Calculated properties

- tetragonal Mg$_2$Zr$_2$Ti (I4/mmm, #139): r²SCAN lattice constant a 3.044 Å, lattice constant c 23.47 Å, density 4.259 g/cm³, mean distance to the nearest neighbour 3.021 Å, shortest distance between two atoms 3.006 Å
- tetragonal Co$_2$AgS$_4$ (I4$_1$/amd, #141): GGA-PBEsol lattice constant a 6.784 Å, lattice constant c 9.590 Å
- CuAu-type NbIr, Bi replacing Nb, 1 in 16: r²SCAN lattice constant a 2.870 Å, lattice constant c 3.889 Å, mean distance from the doped site to its 12 nearest neighbours 2.902 Å, change in volume per atom 1.140 %
- monoclinic Au$_3$Ag$_7$ (C2/m, #12): GGA-PBEsol lattice constant a 14.62 Å, lattice constant b 4.044 Å, lattice constant c 5.779 Å, density 13.36 g/cm³, mean distance to the nearest neighbour 2.861 Å, β of the conventional cell 101.7 °
- orthorhombic Ca$_2$Ag (Pnma, #62): r²SCAN lattice constant a 6.200 Å, lattice constant b 4.394 Å, lattice constant c 14.61 Å
- cubic TiPdNiSn (F-43m, #216): r²SCAN lattice constant a 6.261 Å
- Cu2SiS3 (Cmc21), Co substituting for Si, 16.7% Co: r²SCAN lattice constant a 10.89 Å, lattice constant b 6.347 Å, lattice constant c 6.065 Å, mean distance from the doped site to its 4 nearest neighbours 2.219 Å, change in volume per atom 0.136 %
- trigonal GaAlBP$_3$ (P3m1, #156): r²SCAN lattice constant a 3.633 Å, lattice constant c 18.32 Å
- trigonal BaIrPtO$_6$ (P312, #149): r²SCAN lattice constant a 5.287 Å, lattice constant c 5.731 Å, density 7.428 g/cm³, mean distance to the nearest neighbour 2.040 Å, mean distance from O to its 2 nearest neighbours 1.981 Å
- triclinic Sc$_2$Te$_3$ (P-1, #2): GGA-PBEsol lattice constant a 4.039 Å, lattice constant b 7.124 Å, lattice constant c 10.23 Å
- K2YSbTe4 (P2/m), I substituting for Te (next to 2 Sb and 1 Y), 1 in 16: r²SCAN lattice constant a 7.836 Å, lattice constant b 4.587 Å, lattice constant c 8.526 Å, mean distance from the doped site to its 3 nearest neighbours 3.350 Å, change in volume per atom 1.601 %
- tetragonal TiCuAl$_4$ (I4/mmm, #139), Ge replacing Al, 25% Ge: r²SCAN lattice constant a 6.250 Å, lattice constant c 5.539 Å, mean distance from the doped site to its 6 nearest neighbours 2.645 Å, change in volume per atom -2.503 %
- monoclinic In$_4$TeS$_3$ (Pm, #6): r²SCAN lattice constant a 4.909 Å, lattice constant b 4.086 Å, lattice constant c 10.89 Å, β of the conventional cell 91.35 °
- Sc2RuPd (P4/mmm): r²SCAN lattice constant a 3.254 Å, lattice constant c 6.415 Å, density 7.272 g/cm³, mean distance to the nearest neighbour 2.783 Å, shortest distance between two atoms 2.761 Å
- L21 TiCu$_2$Al: r²SCAN lattice constant a 5.981 Å [expt.: a = 6.024 Å (diffraction)]
- rhombohedral Y$_3$ScO$_6$ (R-3, #148), Al replacing Sc (site 1 of 2), 1 in 4: r²SCAN lattice constant a 9.422 Å, lattice constant c 10.79 Å, mean distance from the doped site to its 6 nearest neighbours 1.959 Å, change in volume per atom -2.002 %
- orthorhombic TaVO$_5$ (Pnma, #62), Re replacing Ta, 1 in 4: r²SCAN lattice constant a 11.85 Å, lattice constant b 5.521 Å, lattice constant c 6.928 Å, mean distance from the doped site to its 6 nearest neighbours 1.916 Å, change in volume per atom -1.530 %
- trigonal In$_5$Ga$_2$AlN$_8$ (P3m1, #156), O replacing N (site 2 of 8), 1 in 24: r²SCAN lattice constant a 3.396 Å, lattice constant c 22.31 Å, mean distance from the doped site to its 4 nearest neighbours 2.189 Å, change in volume per atom 0.488 %
- monoclinic Na$_2$PdO$_3$ (C2/m, #12), Li replacing Na (site 2 of 3), 1 in 12: r²SCAN lattice constant a 5.339 Å, lattice constant b 9.244 Å, lattice constant c 5.568 Å, mean distance from the doped site to its 6 nearest neighbours 2.138 Å, change in volume per atom -1.633 %
- hexagonal IrGa$_2$ (P-62m, #189): r²SCAN lattice constant a 7.094 Å, lattice constant c 3.064 Å
- cubic MgAgSn (F-43m, #216): r²SCAN lattice constant a 6.480 Å
- orthorhombic In$_2$Al$_2$NAs$_3$ (Pmm2, #25): r²SCAN lattice constant a 4.001 Å, lattice constant b 7.913 Å, lattice constant c 5.473 Å, density 5.006 g/cm³, mean distance to the nearest neighbour 2.256 Å, mean distance from Al to its nearest neighbour 1.903 Å
- hexagonal Nb$_2$PN (P6$_3$/mmc, #194): GGA-PBEsol lattice constant a 3.237 Å, lattice constant c 11.52 Å
- orthorhombic Sc$_2$Zn$_3$In$_3$ (Pmmm, #47), Nb replacing Sc, 12.5% Nb: r²SCAN lattice constant a 4.235 Å, lattice constant b 4.258 Å, lattice constant c 8.446 Å, mean distance from the doped site to its 12 nearest neighbours 2.962 Å, change in volume per atom -1.356 %